DFT results

Compound	Symmetry	System	lab value	Method	Remark	Result
hexagonal ZnTe	#186	under biaxial strain of +1.6% in the (0001) plane	unstrained ZnTe (sphalerite, F-43m): static permittivity = 9.67	DFT (PBE)	doubtful	ε(0) 12.1
Ge1 Mg1 N2	#156	-	-	DFT (PBE)	doubtful: the gap is so narrow that the bands may be inverted	harmonic average of the effective mass of holes over crystal directions 0.462 mₑ
Cd1 S4 Zn3	#215	lattice fixed to that of CdZn3Se4	Cd0.25Zn0.75S (alloy, P63mc): band gap = 3.2 eV (film, optical absorption)	DFT (PBE)	-	computed bandgap energy 1.34 eV
Al2TeSe	-	sheet	-	DFT (PBEsol)	doubtful	CBM depth below vacuum 3.75 eV
anatase HfO2	-	under biaxial strain of -1% in the (001) plane	unstrained HfO2 (P21/c): volume = 11.53 Å³/atom (diffraction)	r2SCAN meta-GGA	-	mean atomic volume 13.7 A^3/atom
Ge2 O8 Si1 Sn1	#65	-	-	DFT (PBEsol)	-	a-axis lattice constant 6.237 Å; b-axis length 6.347 Å; c lattice constant 5.857 Å; ρ_calc 6.016 g cm⁻³; mean nearest-neighbor separation 1.860 Å
Cd1 In4 Mg1 O8	#216	-	-	SevenNet-l3i5 (machine-learned potential)	-	lowest ω_opt(Γ) (< 0 if imaginary) 79.67 cm-1
cubic double perovskite ScPb2TaO6	-	-	-	DFT (PBEsol)	-	energy relative to the P4/mmm phase -21.45 meV/atom
B6 Sb1	#166	-	-	DFT (PBEsol)	-	K_0 167 GPa
NaCl-type GaAs	-	-	-	DFT-LDA	-	density of states within about 0.2 eV of the Fermi energy 0.540 states/eV per atom; mean magnitude of the group velocity on the Fermi surface 9.764 10⁵ m/s
Ba3Sn2	P43212	-0.5% uniaxial strain along [001]	-	mBJ	doubtful: the k-points may have missed a band edge, or a crossing of bands	CBM effective mass 1.04 mₑ
Fe1 Ni3	#10	-	Fe1 Ni3 (Pm-3m): ordered moment = 3 μB (for Fe, ordered alloy, approximate value, neutron scattering)	r2SCAN meta-GGA	-	density of states within about 0.2 eV of the Fermi energy 0.839 states/eV per atom; spin polarisation of the electronic states near the Fermi level -68.51 %; highest spin moment of any atom 2.948 Bohr magnetons
Ru1 Si1	#194	NiAs-type input structure	-	r2SCAN meta-GGA	-	mean atomic volume 14.1 A^3/atom
Al1 Ir1 Ru1 Ti1	#99	-	-	r2SCAN meta-GGA	-	E_f -1.01 eV/atom
N4 Nb1 Ta3	#25	-	-	PET-OMat-S (machine-learned potential)	without LO-TO splitting	highest phonon wavenumber at q = 0 (without LO–TO splitting) 612 cm-1
Al3 Co2 Cu1 W2	#47	under biaxial strain of -0.75% in the (100) plane	-	DFT (PBE)	-	largest W–ligand distance in the first coordination shell 2.727 Å; strain perpendicular to the (100) plane 1.055 %
Ti3AlC2 MAX phase	-	under biaxial strain of -2% in the (0001) plane	-	DFT-LDA	doubtful: the average over energy may be far from the value at the Fermi level itself, and can even change the other way	density of states within about 0.4 eV of the Fermi energy 0.344 states/eV per atom
Al1 As1 B1 Sb1	#160	-	-	PBE+D3	-	lowest ω_opt(Γ) (< 0 if imaginary) 78.91 cm-1
Cu2InGaO4	P2/m	-	-	PBE+U	doubtful	harmonic average of the effective mass of holes over crystal directions 2.173 mₑ
Ca1 H1 Mg1 N1	#109	-	-	r²SCAN0	-	computed bandgap energy 3.67 eV
BaZrGe2	Pmn21	+2% uniaxial strain along [010]	-	DFT-LDA	-	a-axis lattice constant 3.852 Å; b-axis length 8.839 Å; c lattice constant 5.469 Å; ρ_calc 6.668 g cm⁻³; mean nearest-neighbor separation 2.759 Å; shortest Ge–neighbor distance in the first coordination shell 2.590 Å
As1 In5 P4	#160	-	-	PET-MAD-S 1.6+D3(BJ) (machine-learned potential)	-	E_f -0.36 eV/atom
cubic BaTiO3	Pm-3m	-3% biaxial strain in the (111) plane	unstrained BaTiO3 (Pm-3m): band gap = 3.41 eV (thermal gap from high-temperature equilibrium conductivity (above 600 C), conductivity minimum vs PO2)	HSE06 hybrid DFT	-	computed bandgap energy 3.02 eV
β-FeB	Pnma	-0.75% biaxial strain in the (001) plane	FeB (Pnma): a = 5.493 Å (polycrystal, XRD, on the paper's own axes); unstrained FeB (Pnma): density = 6.706 g/cm³ (X-ray)	DFT (PBE)	-	a-axis lattice constant 5.403 Å; b-axis length 2.925 Å; c lattice constant 4.029 Å; ρ_calc 6.953 g cm⁻³; mean nearest-neighbor separation 1.960 Å; shortest Fe–neighbor distance in the first coordination shell 2.135 Å